Simulation summary

Bi2Cs3I6Br3 in P-3m1 by HSE06 hybrid DFT → calculated least direct gap 2.56 eV, calculated band gap with spin-orbit coupling 1.76 eV; vs measured: optical gap = 2.05 eV (powder, diffuse reflectance), optical gap = 2.05 eV
CsLuCdTe3 in Cmcm by HSE06 hybrid DFT → calculated least direct gap 2.27 eV
Ti3Pb4TeO13 in R3m by r2SCANh → calculated least direct gap 3.17 eV, density 7.89 g/cm³, energy above competing phases -11 meV/atom
ordered Ga0.25Al0.75P in P-43m by HSE06 hybrid DFT → calculated least direct gap 2.31 eV, calculated band gap with spin-orbit coupling 2.28 eV
Hf3GeO8 in I-42m by HSE06 hybrid DFT → calculated least direct gap 6.59 eV, calculated band gap with spin-orbit coupling 6.39 eV
AgGaTeS in Cc by HSE06 hybrid DFT → calculated least direct gap 1.63 eV
Na2PO3 in C2/m by HSE06 hybrid DFT → calculated least direct gap 6.69 eV
AlSiCN in R3m by HSE06 hybrid DFT → calculated least direct gap 3.47 eV, density 3.25 g/cm³
Sc4Hf3O12 in P-1 by HSE06 hybrid DFT → calculated least direct gap 6.09 eV
cadmium germanium phosphide chalcopyrite by HSE06 hybrid DFT → calculated least direct gap 1.68 eV, calculated band gap with spin-orbit coupling 1.67 eV, density 4.56 g/cm³, energy above competing phases -13 meV/atom; vs measured: band gap = 1.72 eV (chalcopyrite, 298 K, direct), band gap = 1.8 eV (0 K), density = 4.48 g/cm³ (chalcopyrite)
Ba4Sb4S11 in Pnnm by HSE06 hybrid DFT → calculated least direct gap 2.18 eV, calculated band gap with spin-orbit coupling 2.06 eV
SnCaSiO5 in C2/c by HSE06 hybrid DFT → calculated least direct gap 5.46 eV, density 4.51 g/cm³, energy above competing phases 3 meV/atom; vs measured: density = 4.3 g/cm³ (malayaite)
TiLu2O5 in Cmcm by HSE06 hybrid DFT → calculated least direct gap 4.88 eV, calculated band gap with spin-orbit coupling 4.79 eV
Ca3AsN in Pnma by HSE06 hybrid DFT → calculated least direct gap 1.68 eV, calculated band gap with spin-orbit coupling 1.64 eV
InBiO4 in P21/c by HSE06+D3 → calculated least direct gap 1.36 eV, calculated band gap with spin-orbit coupling 1.39 eV, density 8.27 g/cm³, energy above competing phases 37 meV/atom
CaTeF6 in Fm-3m by HSE06 hybrid DFT → calculated least direct gap 5.75 eV